DFT results

Compound & Space group & System & Functional & Remark & Result & observed \\
\hline
monoclinic MoTe$_8$W$_3$ & Pm & +1% biaxial strain parallel to (001) & PBE+D3(BJ) & - & lattice constant a 6.340 Å; lattice constant b 3.523 Å; lattice constant c 13.34 Å; density 9.299 g/cm³; mean distance to the nearest neighbour 2.746 Å; shortest distance from W to its first shell of neighbours 2.712 Å & - \\
NiZnAl2 & P21/m & - & DFT-PBE & - & lattice constant a 6.247 Å; lattice constant b 2.924 Å; lattice constant c 6.303 Å; density 5.150 g/cm³; mean distance to the nearest neighbour 2.471 Å; β of the conventional cell 94.07 ° & - \\
tetragonal BaO$_{12}$Sr$_3$V$_4$ & P4/mmm & - & PBE+U & - & lattice constant a 3.935 Å; lattice constant c 15.71 Å & - \\
rhombohedral Bi$_2$FeNiO$_6$ & R3 & - & PBE+U & - & lattice constant a 5.577 Å; lattice constant c 14.25 Å & - \\
monoclinic Ni$_3$PdSi$_4$ & Pm & +1.5% biaxial strain parallel to (001) & DFT-PBEsol & - & lattice constant a 5.327 Å; lattice constant b 3.401 Å; lattice constant c 5.616 Å; density 6.444 g/cm³; mean distance to the nearest neighbour 2.305 Å; shortest distance from Pd to its first shell of neighbours 2.371 Å & - \\
orthorhombic HgMgSe$_4$Zn$_2$ & Pmm2 & +1% biaxial strain parallel to (001) & DFT-PBE & - & lattice constant a 4.222 Å; lattice constant b 8.415 Å; lattice constant c 5.914 Å; density 5.306 g/cm³; mean distance to the nearest neighbour 2.542 Å; shortest distance from Mg to its first shell of neighbours 2.592 Å & - \\
orthorhombic N$_6$Nb$_4$TiV & Pmm2 & under an applied pressure of 4 GPa & DFT-r2SCAN & - & lattice constant a 3.039 Å; lattice constant b 4.330 Å; lattice constant c 9.228 Å; density 7.584 g/cm³; mean distance to the nearest neighbour 2.131 Å; shortest distance from V to its first shell of neighbours 2.074 Å & - \\
monoclinic Cd$_2$Mg$_3$S$_3$Se$_3$Zn & Cm & - & DFT-r2SCAN & - & lattice constant a 7.129 Å; lattice constant b 12.37 Å; lattice constant c 7.108 Å; density 3.912 g/cm³; mean distance to the nearest neighbour 2.459 Å; β of the conventional cell 109.4 ° & - \\
monoclinic InTe & C2/m & +0.75% biaxial strain parallel to (001) & PBE+D3(BJ) & - & lattice constant a 12.47 Å; lattice constant b 4.490 Å; lattice constant c 4.651 Å; density 6.591 g/cm³; mean distance to the nearest neighbour 2.888 Å; shortest distance from Te to its first shell of neighbours 2.909 Å & unstrained InTe (I4/mcm): density = 6.29 g/cm³ (298 K) \\
orthorhombic AlGaMgO$_4$ & Imma & +1% biaxial strain parallel to (001) & DFT-PBE & - & lattice constant a 5.890 Å; lattice constant b 5.972 Å; lattice constant c 8.236 Å; density 4.241 g/cm³; mean distance to the nearest neighbour 1.959 Å; shortest distance from Al to its first shell of neighbours 1.929 Å & - \\
orthorhombic Ge$_2$SSe & Pmn2$_1$ & +3% biaxial strain parallel to (010) & rev-vdW-DF2 & - & lattice constant a 3.899 Å; lattice constant b 21.31 Å; lattice constant c 4.495 Å; density 4.558 g/cm³; mean distance to the nearest neighbour 2.505 Å; shortest distance from Ge to its first shell of neighbours 2.435 Å & - \\
MgCuO2 & P21/m & - & DFT-r2SCAN & - & lattice constant a 7.442 Å; lattice constant b 2.862 Å; lattice constant c 7.458 Å; density 5.060 g/cm³; mean distance to the nearest neighbour 1.989 Å; β of the conventional cell 97.92 ° & - \\
tetragonal HgS$_4$Zn$_3$ & P-4m2 & -2.4% biaxial strain parallel to (001) & DFT-PBEsol & - & lattice constant a 3.764 Å; lattice constant c 11.41 Å; density 5.392 g/cm³; mean distance to the nearest neighbour 2.336 Å; shortest distance from S to its first shell of neighbours 2.306 Å; longest distance from S to its first shell of neighbours 2.518 Å & - \\
tetragonal AuMn$_2$Zn & P4/mmm & uniaxial strain ε = +1.5% along [110] & DFT-PBE & not the ground state & lattice constant a 3.206 Å; lattice constant c 6.017 Å; density 9.998 g/cm³; mean distance to the nearest neighbour 2.693 Å; shortest distance from Au to its first shell of neighbours 2.754 Å; longest distance from Au to its first shell of neighbours 3.206 Å & - \\
trigonal MoS$_2$Se$_2$W & P3m1 & - & PBE+D3(BJ) & - & lattice constant a 3.214 Å; lattice constant c 12.45 Å; density 7.485 g/cm³; mean distance to the nearest neighbour 2.448 Å & - \\
Cd2Bi & P63/mmc & at 1.5 GPa & DFT-PBE & - & lattice constant a 5.426 Å; lattice constant c 6.176 Å; density 9.151 g/cm³; mean distance to the nearest neighbour 3.088 Å; shortest distance from Cd to its first shell of neighbours 3.088 Å; longest distance from Cd to its first shell of neighbours 3.492 Å & - \\
BiSb3S6 & - & sheet, +2% uniaxial strain in its plane, at right angles to a shortest lattice vector & DFT-PBE & - & lattice constant a 3.861 Å; lattice constant b 20.83 Å; mean distance to the nearest neighbour 2.515 Å; height between the outermost atoms 6.039 Å; shortest distance from Sb to its first shell of neighbours 2.438 Å; longest distance from Sb to its first shell of neighbours 2.889 Å & - \\
orthorhombic Co$_2$TiV & Pmm2 & - & DFT-PBE & - & lattice constant a 2.703 Å; lattice constant b 4.152 Å; lattice constant c 4.433 Å; density 7.230 g/cm³; mean distance to the nearest neighbour 2.500 Å; shortest distance from Ti to its first shell of neighbours 2.499 Å & - \\
low quartz (O$_2$Si) & - & - & DFT-PBE & - & lattice constant a 5.018 Å; lattice constant c 5.507 Å; density 2.492 g/cm³; mean distance to the nearest neighbour 1.623 Å & a = 4.913, c = 5.405 Å (quartz, 298 K), density = 2.65 g/cm³ (α-quartz (low quartz)) \\
TiMoN2 & P-6 & +0.8% biaxial strain in the (0001) plane & DFT-r2SCAN & - & lattice constant a 5.118 Å; lattice constant c 5.641 Å; density 6.689 g/cm³; mean distance to the nearest neighbour 2.017 Å; shortest distance from Ti to its first shell of neighbours 1.962 Å; longest distance from Ti to its first shell of neighbours 2.134 Å & - \\
tetragonal Ge$_3$Ru$_2$ & - & - & DFT-r2SCAN & - & lattice constant a 5.740 Å; lattice constant c 9.275 Å; density 9.130 g/cm³; mean distance to the nearest neighbour 2.413 Å; shortest distance from Ru to its first shell of neighbours 2.389 Å; longest distance from Ru to its first shell of neighbours 2.713 Å & a = 5.709 Å (tetragonal Ru2Si3 type, x-ray diffraction); Ge3Ru2 (orthorhombic, Pbcn): density = 9.23 g/cm³ \\
HfTe5 & Cmcm & +1% biaxial strain in the (010) plane & PBE+D3(BJ) & - & lattice constant a 3.995 Å; lattice constant b 14.21 Å; lattice constant c 13.62 Å; density 7.010 g/cm³; mean distance to the nearest neighbour 2.892 Å; shortest distance from Te to its first shell of neighbours 2.790 Å & HfTe5 (Cmcm): a = 3.974, b = 14.492, c = 13.73 Å (diffraction, on the paper's own axes); unstrained HfTe5 (Cmcm): density = 6.806 g/cm³ (298 K, pycnometry) \\
monoclinic C$_2$Li$_2$MnO$_6$ & P2$_1$/c & - & PBE+U & - & lattice constant a 5.232 Å; lattice constant b 7.631 Å; lattice constant c 8.159 Å; β of the conventional cell 112.3 ° & - \\
rhombohedral GaO$_4$YZn & R3m & - & DFT-PBEsol & - & lattice constant a 3.443 Å; lattice constant c 25.03 Å; density 5.585 g/cm³; mean distance to the nearest neighbour 1.982 Å; shortest distance from Zn to its first shell of neighbours 1.960 Å; longest distance from Zn to its first shell of neighbours 2.038 Å & - \\